formula & symmetry & system & functional & result & experimental value \\
\hline
ordered BaSe0.5Te0.5 & P4/mmm & - & HSE & theoretical energy band gap 2.5 eV & - \\
Al6AsN4P & Cm & - & r²SCAN & formation energy from the elements -1.2 eV/atom & - \\
CsKAcBiTe4 & P2/m & - & GGA-PBEsol & direction-averaged hole mass mh (harmonic mean) 0.480 m0; Hill-averaged shear modulus GH 12.93 GPa; Young's modulus (Voigt–Reuss–Hill average) 33.26 GPa; mixing enthalpy with respect to P2/m K2AcBiTe4 and P2/m Cs2AcBiTe4 22.17 meV/atom; polycrystalline Poisson's ratio ν (Hill average) 0.286; longitudinal sound speed in the polycrystalline material 2.758 km s⁻¹ & - \\
CaVGe3 & P63/mmc & - & HISS & theoretical energy band gap 0.0 eV & - \\
ilmenite-type O3SnZn & R-3 & (0001) face, 9.4 Å film & r²SCAN & theoretical energy band gap 2.7 eV & bulk O3SnZn (R-3): band gap = 3.7 eV (powder, optical absorption) \\
O4Rb4Rh & C2/m & - & SCAN & strong-absorption edge at α = 10 × 10⁴ cm⁻¹ 2.029 eV; R at 589 nm 25.29 %; n(589 nm) 2.806; extinction coefficient κ (λ = 589 nm) 0.733; n(193 nm) 2.032; extinction coefficient κ (λ = 193 nm) 0.762 & - \\
V2MoO6 & P42/mnm & (001) surface, 16.5 Å film & r²SCAN & work function Φ 4.2 eV & - \\
IrRhZn4Si2 & P-6m2 & - & PBEsol+DMFT & theoretical energy band gap 0.0 eV & - \\